## PbSiAs₂ (space group R3m, #160), at 3 gigapascals
LDA results
calculated band gap: 0.00 eV

## GaAlSeS (space group P3m1, #156), biaxially strained by +2.4% in the (0001) plane
HSE06@PBE results
calculated band gap: 1.77 eV

## BaLaGaO4 (space group I4mm), +3% uniaxial strain along [001]
PBEsol results
calculated band gap: 2.89 eV

## gamma-indium(II) selenide
optB86b-vdW results
calculated band gap: 0.23 eV
observed: band gap 1.35 eV (at an unstated temperature, from exciton peaks in transmission)

## PbLi₂Sn (space group Fm3̄m, #225)
LDA results
calculated band gap: 0.00 eV

## Al₃PAs₂ (space group P3m1, #156), at 2 gigapascals
PBE0 results
calculated band gap: 2.75 eV

## GeTe, sheet, -1.5% biaxial strain in its plane
HSE06@PBE results
calculated band gap: 0.57 eV

## Ba2ZrTiO6 (space group Fm-3m), started as Fm-3m
HSE06 results
calculated band gap: 3.86 eV
observed: Ba2ZrTiO6 (alloy, Pm-3m): band gap 3.3 eV (diffuse reflectance)

## rutile FeF2 (space group P42/mnm)
r2SCAN0 results
calculated band gap: 4.67 eV

## TiW (space group Cmmm, #65), shear strain of +2.4% between the [010] and [100] directions
PBE results
calculated band gap: 0.00 eV

## CdHgZnSe₃ (space group Imm2, #44), in the unit cell of CdHgZnS₃
revPBE results
calculated band gap: 0.56 eV

## 3R-molybdenum(IV) selenide (space group R3m, #160), biaxially strained by -1% in the (0001) plane
GW (G₀W₀@PBE) results
calculated band gap: 1.08 eV
observed: MoSe2 (3-layer polytype, R3m): optical gap 1.51 eV (nanostructure, 2 layers, photoluminescence)

## LiSnO₃ (space group P4mm, #99)
LDA results
calculated band gap: 0.00 eV

## alpha-quartz silicon(IV) oxide (space group P3₂21, #154), +1.5% biaxial strain in (112̄0), no Poisson relaxation
r2SCAN+D3(BJ) results
calculated band gap: 6.43 eV
observed: unstrained SiO2 (quartz, P3121): band gap 9.0 eV (approximate)

## Ca₂VNbO₆ (space group P4/mmm, #123)
LDA results
calculated band gap: 0.00 eV

## GeBi₂Se₂Te₂, 2D form
PBE+rVV10L results
calculated band gap: 0.73 eV

## SnGe₃O₈ (space group Immm, #71), +0.8% [010] uniaxial strain
HSE06@PBE results
calculated band gap: 2.95 eV

## SnSi₇ (space group P4̄m2, #115)
HSE06@PBE results
calculated band gap: 0.80 eV

## MgZnO₂ (space group P4̄m2, #115), biaxially strained by -2% in the (001) plane
GW (G₀W₀@PBE) results
calculated band gap: 3.61 eV
observed: Mg0.5Zn0.5O (alloy): band gap 4.5 eV (film)

## Bi2S3, sheet
HSE06 results
calculated band gap: 2.20 eV

## LiMgAs (space group F-43m)
GW (G₀W₀@PBE) results
calculated band gap: 2.04 eV

## Ti₂Sn₂WSe₁₀, 2D form
r2SCAN results
calculated band gap: 0.00 eV

## BeZnO₂ (space group P3m1, #156), biaxially strained by -1.5% in the (0001) plane
r2SCAN results
calculated band gap: 2.60 eV

## aluminium arsenide (AlAs) (space group F4̄3m, #216), in the unit cell of AlP
GW (G₀W₀@LDA) results
calculated band gap: 1.85 eV
observed: unstrained AlAs (F-43m): band gap 2.16 eV (298 K)

## BaPbHf₂O₆ (space group P4/mmm, #123), at 5 gigapascals
HSE06@PBE results
calculated band gap: 5.01 eV

## Na₃CuI₄ (space group R3̄m, #166), at 1.5 gigapascals
r2SCAN results
calculated band gap: 2.29 eV

## ScTiO₃ (space group R3̄c, #167), in the unit cell of ScLuO₃
PBE results
calculated band gap: 0.00 eV

## BNO₄ (space group I4̄, #82)
HSE06 results
calculated band gap: 8.81 eV

## Y₄PSe₃ (space group Pm3̄m, #221), in the unit cell of Y₄PS₃
PBE results
calculated band gap: 0.00 eV

## 2H-tungsten(IV) selenide, biaxially strained by +1.2% in the (0001) plane
PBE0@PBE results
calculated band gap: 1.90 eV
observed: WSe2 (P63/mmc): band gap 1.2 eV (n-type)

## zinc blende SiGe
GW (G₀W₀@PBE) results
calculated band gap: 0.99 eV
observed: Si0.5Ge0.5 (alloy, amorphous): optical gap 1.45 eV (film, hydrogenated a-Si,Ge:H, about 50 at.% Ge, glow discharge, Tauc plot)

## Sr₂BiAsO₆ (space group I4/m, #87)
HSE06@PBE results
calculated band gap: 2.72 eV